DFT results

## C$_{14}$H$_{24}$N$_{2}$NiO$_{15}$P$_{4}$ [C2/c], -2% biaxial strain in the (001) plane
DFT-HSE06 results
max. atomic spin moment m$_{s}$: 1.742 μ_B

## ReF$_{6}$ [R$\bar{3}$], at 1 GPa
r²SCAN+D3(BJ) results
max. atomic spin moment m$_{s}$: 0.530 μ_B

## SnB$_{2}$VO$_{6}$ [R$\bar{3}$]
PBEsol+U results
max. atomic spin moment m$_{s}$: 1.032 μ_B

## CsRb$_{2}$RhO$_{4}$ [I$\bar{4}$m2], -3% uniaxial strain along [001]
DFT-r2SCAN results
max. atomic spin moment m$_{s}$: 0.928 μ_B
E$_{strained}$ − E$_{unstrained}$: 2.279 meV per atom
uniaxial stress (tension positive): -1.050 GPa

## CrAsSiO [Pmmn], spins up-down-up-down
DFT (LDA) results
max. atomic spin moment m$_{s}$: 2.778 μ_B
magnetic energy difference ΔE vs. the FM-start calculation: -133.5 meV per Cr atom

## UCoGa5 [P4/mmm]
TM results
max. atomic spin moment m$_{s}$: 1.968 μ_B

## VSn$_{2}$PtS$_{8}$ [P2/m], -3.6% uniaxial strain along [100]
DFT-HSE06 results
remark: doubtful: the cells may be in different spin or electronic states, so their differences needn't come from the stated change
max. atomic spin moment m$_{s}$: 1.108 μ_B

## FeOBr [P2/c]
rVV10 results
max. atomic spin moment m$_{s}$: 3.454 μ_B

## RuGaCl6 [R-3], -1.5% biaxial strain in the (0001) plane
DFT-r2SCAN results
max. atomic spin moment m$_{s}$: 0.749 μ_B
E$_{strained}$ − E$_{unstrained}$: 2.215 meV per atom
average of the two in-plane principal stresses (tension taken as positive): -1.174 GPa

## cubic perovskite TlNiF$_{3}$ [Pm$\bar{3}$m], +1% biaxial strain in the (110) plane
DFT-r2SCAN results
max. atomic spin moment m$_{s}$: 1.735 μ_B
E$_{strained}$ − E$_{unstrained}$: 1.274 meV per atom
average of the two in-plane principal stresses (tension taken as positive): 1.480 GPa

## alpha-O, at 3 GPa
HSE06+D3 results
max. atomic spin moment m$_{s}$: 0.831 μ_B

## NiOF$_{3}$ [C2/m], -2.4% uniaxial strain along [010]
HSEsol results
remark: doubtful: the run may have ended in a false, metastable or unconverged electronic or spin state
max. atomic spin moment m$_{s}$: 1.177 μ_B

## Li$_{2}$ReCl$_{6}$ [P$\bar{3}$1m]
PBEsol+SOC results
remark: not the ground state
max. atomic spin moment m$_{s}$: 2.199 μ_B
maximum absolute m$_{orb}$ over all atomic sites: 0.079 μ_B

## FePd$_{4}$ [I4/m], spins up-up-down
v2-sregTM results
max. atomic spin moment m$_{s}$: 3.313 μ_B

## Mo$_{2}$Re$_{2}$S$_{3}$Te$_{5}$ [P3m1], at 2 GPa
HSE03 results
max. atomic spin moment m$_{s}$: 0.741 μ_B

## Na$_{2}$MnTeO$_{6}$ [R3], spins alternating (10-11) planes
DFT-PBEsol results
max. atomic spin moment m$_{s}$: 2.651 μ_B
E − E$_{FM}$ (FM-initialized reference): -7.08 meV per Mn atom

## Mn$_{2}$CoSi [F$\bar{4}$3m]
M06-SX results
remark: doubtful: the cells may be in different spin or electronic states, so their differences needn't come from the stated change
max. atomic spin moment m$_{s}$: 4.017 μ_B

## Sc$_{2}$CoSi$_{2}$ [C2/m]
DFT-PBE results
max. atomic spin moment m$_{s}$: 0.000 μ_B

## Mg$_{2}$MoInO$_{6}$ [R3]
MS1 results
max. atomic spin moment m$_{s}$: 0.856 μ_B

## Cm$_{3}$CdO$_{4}$ [R$\bar{3}$m]
DFT-HSE06 results
max. atomic spin moment m$_{s}$: 6.540 μ_B

## C8H24Cl2CuN4O8 [P-1]
PBEsol+D3(BJ) results
max. atomic spin moment m$_{s}$: 0.512 μ_B

## SrPbLa2CoTe2O12 [R3], using the BaSrLa2CoTe2O12 cell parameters
DFT-r2SCAN results
max. atomic spin moment m$_{s}$: 2.643 μ_B

## terbium gallium garnet (Tb$_{3}$Ga$_{5}$O$_{12}$)
PBEsol+U results
max. atomic spin moment m$_{s}$: 5.892 μ_B

## layered LiCrO$_{2}$, spins ferromagnetic
PBE0 results
max. atomic spin moment m$_{s}$: 2.891 μ_B
measured: LiCrO2 (R-3m): ordered moment 2.68 μB (for Cr, neutron diffraction)

## Fe$_{7}$Si$_{2}$O$_{12}$ [C2/c]
HISS results
max. atomic spin moment m$_{s}$: 4.084 μ_B

## Ba$_{2}$VO$_{3}$H [Immm], at 12 GPa
DFT-r2SCAN results
remark: doubtful: the result may have an error that comes from the set-up or the analysis
max. atomic spin moment m$_{s}$: 1.405 μ_B

## UCu$_{2}$P$_{2}$O$_{10}$ [C2/m], +3% biaxial strain in the (010) plane, other dimensions held
DFT-PBEsol results
max. atomic spin moment m$_{s}$: 0.598 μ_B
E$_{strained}$ − E$_{unstrained}$: 13.17 meV per atom
average of the two in-plane principal stresses (tension taken as positive): 5.027 GPa

## H$_{8}$Mn$_{3}$P$_{2}$O$_{12}$ [P2$_{1}$/c]
TPSSh results
remark: not the ground state
max. atomic spin moment m$_{s}$: 4.611 μ_B

## Pb2MnWO6 [C2/m], spin spiral, turn angle 120°
DFT (LDA) results
max. atomic spin moment m$_{s}$: 4.054 μ_B
energy relative to the solution from a ferromagnetic initial guess: -21.36 meV per Mn atom

## Mn$_{4}$Hg$_{2}$S$_{5}$Se [P3m1]
DFT-r2SCAN results
max. atomic spin moment m$_{s}$: 4.482 μ_B

## MnTiF$_{6}$ [Fm$\bar{3}$m], -0.5% biaxial strain in the (111) plane
DFT-PBEsol results
max. atomic spin moment m$_{s}$: 4.516 μ_B
magnetocrystalline anisotropy energy (MAE, easy axis positive): 0.000 meV per atom
magnetocrystalline anisotropy constant K (K > 0 for an easy axis): 0.001 MJ/m³
E$_{strained}$ − E$_{unstrained}$: 0.253 meV per atom
average of the two in-plane principal stresses (tension taken as positive): -0.355 GPa

## C$_{14}$H$_{24}$CoN$_{2}$O$_{15}$P$_{4}$ [C2/c]
PBEsol+SOC results
remark: doubtful: the run may have ended in a false, metastable or unconverged electronic or spin state
max. atomic spin moment m$_{s}$: 0.962 μ_B
maximum absolute m$_{orb}$ over all atomic sites: 0.069 μ_B